DFT results

PBE run on tetragonal ordered Sr0.5Ca0.5O (P4/mmm) finished: calculated bandgap energy = 3.3 eV
HSEsol run on tetragonal ZrOSe (P4/nmm) finished: calculated bandgap energy = 1.2 eV
PBEsol run on monoclinic Si2GeO6 (C2), +0.8% biaxial strain in the (001) plane finished: calculated bandgap energy = 4.5 eV
HSE06@PBE run on orthorhombic Al3B5N8 (Pmm2), at 2 GPa finished: calculated bandgap energy = 4.0 eV
optB88-vdW run on orthorhombic NbTaSi (Ima2), on the lattice of HfTaSi finished: calculated bandgap energy = 0.0 eV
PW91 run on trigonal FePtNi (P3m1), -1% biaxial strain in the (0001) plane finished: calculated bandgap energy = 0.0 eV
HSE06@PBE run on orthorhombic CsBaBr3 (Pnma) finished: calculated bandgap energy = 5.5 eV
PBE+D3 run on GaSbSeTe2 (Imm2), +1% uniaxial strain along [001] finished: calculated bandgap energy = 0.0 eV
PBEsol run on trigonal Hf2VN3 (P-3m1), +2.4% biaxial strain in the (11-20) plane finished: calculated bandgap energy = 0.0 eV
LDA (VWN) run on NiAs-type PtSb, -1% biaxial strain in the (11-20) plane finished: calculated bandgap energy = 0.0 eV [observed: unstrained PtSb (B8_1, P63/mmc): band gap = 0 eV (a metal, no gap)]
HSE06@PBE run on trigonal ordered In0.5Ga0.5S0.125Se0.875 (P3m1), at 4 GPa finished: calculated bandgap energy = 1.3 eV
HSE06@PBE run on BaSb2O6 (P-31m), -3.6% biaxial strain in the (11-20) plane finished: calculated bandgap energy = 4.7 eV
PBEsol run on monoclinic ordered Cd0.25Zn0.75O (Cm), +3.6% biaxial strain in the (001) plane, other dimensions held finished: calculated bandgap energy = 0.2 eV [observed: Cd0.25Zn0.75O (alloy, P63mc): band gap = 2.46 eV (film, near-band-edge luminescence)]
PBE run on ScBi2TiO6 (R3) finished: calculated bandgap energy = 0.0 eV
optB88-vdW run on W8CoNiSi2 (P422) finished: calculated bandgap energy = 0.0 eV
PBE run on Cd6SSe2Te3 (C2) finished: calculated bandgap energy = 0.0 eV